ZrSe2(100) surface (space group Pca21), t_film = 6.7 Å by r2SCAN → electron affinity 3.35 eV; vs experiment: ZrSe2 (P-3m1): electron affinity = 5.02 eV ((001) face, photoemission threshold minus known band gap)
YLaAsSb(11-20) surface (space group R3m), t_film = 6.5 Å by r2SCAN → electron affinity 3.58 eV
Ga2SSeTe(010) surface (space group Cm), t_film = 7.8 Å by r²SCAN+D3(BJ)-ATM+SOC → electron affinity 3.78 eV
Ta2Mg2O7(010) surface (space group P-1), t_film = 5.1 Å by PBEsol → electron affinity 2.83 eV
Hf4S4TeSe3, freestanding sheet by HSE06 → electron affinity 4.76 eV
CuBaSF(100) surface (space group P4/nmm), t_film = 4.0 Å by r²SCAN+D4+SOC → electron affinity 2.40 eV
InPO4(100) surface (space group I-4), t_film = 7.8 Å by BEEF-vdW → electron affinity 5.15 eV
IrPTe(010) surface (space group Pca21), t_film = 18.2 Å by HSE06 → electron affinity 4.09 eV
KNaGe2As2 (space group P3m1), (11-20) surface, 5.7 Å film by HSE06 → electron affinity 2.32 eV
Sn2PbSSe2(110) surface (space group I4/mmm), t_film = 5.9 Å by HSE06 → electron affinity 2.92 eV
ZnTiN2 (space group Pna21), (010) surface, 9.7 Å film by PBEsol → electron affinity 2.68 eV
Al3InSb4(11-20) surface (space group R3m), t_film = 8.8 Å by LDA → electron affinity 4.06 eV
MnCs2Br6(110) surface (space group Fm-3m), t_film = 11.2 Å by PBEsol → electron affinity 5.47 eV
SrGeF, (11-20) film, about 8 Å thick (on the ordered crystal's own axes) by HSE06 → electron affinity 2.75 eV
TaLaN2O(010) surface (space group P21/m), t_film = 7.8 Å by r²SCAN+D3(BJ)-ATM → electron affinity 1.62 eV
Al3B2As5(100) surface (space group Imm2), t_film = 7.4 Å by r2SCAN → electron affinity 4.65 eV
GaYI4 (space group C2/m), freestanding sheet, 2L by r²SCAN+rVV10 → electron affinity 3.91 eV
scheelite-type HfGeO4(101) surface, t_film = 8.8 Å by r2SCAN → electron affinity 2.44 eV
AuLa2P2O(110) surface (space group C2/m), t_film = 8.0 Å by r2SCAN → electron affinity 2.53 eV
Be2RaP2(100) surface (space group I4/mmm), t_film = 11.3 Å by r2SCAN → electron affinity 3.21 eV
Zn5S3Se2(100) surface (space group Imm2), t_film = 7.7 Å by HLE16 → electron affinity 4.09 eV
In2AsSb(110) surface (space group I-42d), t_film = 11.2 Å by MS-B86bl → electron affinity 3.91 eV
TiLiSi2O6 clinopyroxene(110) surface (space group C2/c), t_film = 12.6 Å by r²SCAN+D3(BJ) → electron affinity 3.69 eV
NbS2Br2 (space group C2/m), freestanding sheet, 1 ML by MVS → electron affinity 4.04 eV